Simulation summary

Q: What does PET-OMAD-S (machine-learned potential) give for In2Ga5N4As3 (Cm, No. 8)?
A: The G_Hill is 47.77 GPa, the polycrystalline Young's modulus (Hill) is 124.0 GPa, the Hill-averaged Poisson ratio is 0.297, the Vickers hardness predicted by an empirical model is 7.214 GPa, the polycrystalline longitudinal sound velocity is 5.196 km/s and the shear sound speed (polycrystalline) is 2.791 km/s.

Q: What does DD-RSH-CAM give for BiAlF6 (R-3, No. 148) (lattice parameters set to BiGaF6 values)?
A: The calculated direct band gap is 10.32 eV.

Q: What does PBEsol give for Hf2TiSb (P4/mmm, No. 123)?
A: The C12 is 118.8 GPa, the C13 is 78.32 GPa, the C33 is 215.8 GPa, the C44 is 68.22 GPa, the largest on-site spin moment is 0.091 μ_B and the free-carrier plasma energy averaged over all directions is 3.458 eV.

Q: What does MS0 give for AgHg2TlSe2S2 (Cm, No. 8)?
A: The ΔH_f is -0.15 eV/atom.

Task: estimate the r²SCAN result for Ba3Lu2O7 (I4/mmm) (-1% biaxial strain in the (110) plane).
Answer: DOS within ~0.4 eV of E_F 0.827 states/eV per atom, energy relative to the unstrained structure 1.936 meV atom⁻¹ and average in-plane normal stress (+ tensile, − compressive) -2.001 GPa

Task: estimate the AM05 result for NbCuNi6 (Cmmm).
Answer: DOS within ~0.2 eV of E_F 1.070 states/eV per atom

Q: What does PBEsol give for V2PdSi2 (Immm) (on the lattice of Ti2PdSi2)?
A: The DOS within ~0.2 eV of E_F is 0.674 states/eV per atom.

Task: estimate the HSE12 result for Sr2CaSnTe2Se2 (P2/m).
Answer: calculated direct band gap 2.517 eV

Task: estimate the HSE06 result for VMnGa (I4mm, No. 107) (-1.5% [001] uniaxial strain).
Answer: DOS within ~0.2 eV of E_F 0.563 states/eV per atom, mean Fermi velocity ⟨v_F⟩ 4.177 10⁵ m/s, energy relative to the unstrained structure 1.805 meV atom⁻¹ and uniaxial stress (tension positive) -3.174 GPa

Q: What does PBE0 give for Ag2LuGaSe4 (I-4)?
A: The average volume per atom is 27.5 Å3/atom.

Task: estimate the mBEEF result for Nb7Au (P4/mmm, No. 123).
Answer: DOS within ~0.2 eV of E_F 0.839 states/eV per atom

Task: estimate the PBEsol+U result for MgSnCl6 (R-3).
Answer: electron band mass 0.64 m_e

Q: What does SevenNet-l3i5 (machine-learned potential) give for V2MoCo9 (P-3m1, No. 164)?
A: The G_Hill is 105.5 GPa, the polycrystalline Young's modulus (Hill) is 280.5 GPa, the highest Γ-point phonon frequency of the simulation cell is 309.5 cm-1, the mixing energy relative to VCo3 and MoCo3 in the Pm-3m structure is 0.784 meV atom⁻¹, the Hill-averaged Poisson ratio is 0.329 and the polycrystalline longitudinal sound velocity is 6.754 km/s.

Task: estimate the LDA result for KNaTeBr2Cl4 (C2, No. 5).
Answer: calculated band gap 2.69 eV

Task: estimate the HISS result for CoZnSb (F-43m).
Answer: bulk modulus K 129 GPa

Task: estimate the LDA result for Ca4PBiBrCl (P2/m, No. 10).
Answer: average volume per atom 27.0 Å3/atom

Task: estimate the evGW@r²SCAN result for AsTaO4 (I41/a, No. 88).
Answer: calculated direct band gap 3.560 eV

Q: What does r²SCAN give for SrRu2Ge2 (I4/mmm)?
A: The average volume per atom is 19.3 Å3/atom.

Q: What does OFR2 give for Sr4SnS5 (R-3m, No. 166)?
A: The electron band mass is 0.42 m_e.

Q: What does HSE06 give for FeMn4 (I4/m, No. 87) (lattice parameters set to FeNi4 values) (remark: doubtful: the cells may be in different spin or electronic states, so their differences needn't come from the stated change)?
A: The DOS within ~0.2 eV of E_F is 0.383 states/eV per atom and the spin polarization around the Fermi energy is -42.36 %.

Task: estimate the PBEsol result for TiNbRu2 (P4/mmm) (+3.6% shear strain between [100] and [001]) (remark: without LO-TO splitting).
Answer: ω_max(Γ) 259 cm-1

Q: What does HSE06 give for CaLa2Mg (P4/mmm, No. 123)?
A: The calculated band gap is 0.00 eV.

Task: estimate the PBEsol result for Sr4Au4In3Ag (P1, No. 1).
Answer: polycrystalline longitudinal sound velocity 2.928 km/s, shear sound speed (polycrystalline) 1.329 km/s and elastic-constant Debye temperature T_D 151.6 K

Q: What does HSE06 give for BeInAlSe3S (P1, No. 1)?
A: The calculated band gap is 2.67 eV.

Q: What does r²SCAN give for HfAg5 (P4/mmm, No. 123) (remark: without LO-TO splitting)?
A: The ω_max(Γ) is 163 cm-1.

Task: estimate the r²SCAN result for rhombohedral perovskite potassium metaniobate ((0001)-plane biaxial strain: -2%).
Answer: energy relative to the unstrained structure 10.01 meV atom⁻¹ and average in-plane normal stress (+ tensile, − compressive) -6.400 GPa

Q: What does LDA give for V (vanadium metal) (Pm-3n, No. 223)?
A: The average volume per atom is 12.8 Å3/atom.
As measured, V (Im-3m) has a volume of 13.78 Å³/atom (diffraction).

Task: estimate the PBEsol result for MgPtCu4 (F-43m, No. 216).
Answer: DOS within ~0.2 eV of E_F 0.365 states/eV per atom, G_Hill 57.35 GPa, polycrystalline Young's modulus (Hill) 152.9 GPa, C11 218.0 GPa, C12 120.4 GPa and C44 63.91 GPa

Q: What does r²SCAN give for LiZnPSe4 (I-4)?
A: The mass per unit volume is 3.992 g/cm3, the average nearest-neighbor distance is 2.298 Å, the unit cell dimension a is 6.075 Å, the c lattice constant is 9.449 Å and the average distance from the Se site to its first coordination shell is 2.215 Å.

Task: estimate the r²SCAN+rVV10 result for Cd6SSeTe4 (P3m1) (remark: without LO-TO splitting).
Answer: ω_max(Γ) 198 cm-1

Q: What does PBEsol give for Sr2CuO3 (distrontium copper trioxide) (Immm, No. 71) (remark: without LO-TO splitting)?
A: The ω_max(Γ) is 524 cm-1.

Q: What does LDA give for Sr2Ga3Al4Si (P-4m2, No. 115) (remark: doubtful: it includes the strain energy of another functional's geometry)?
A: The ΔH_f is -0.36 eV/atom.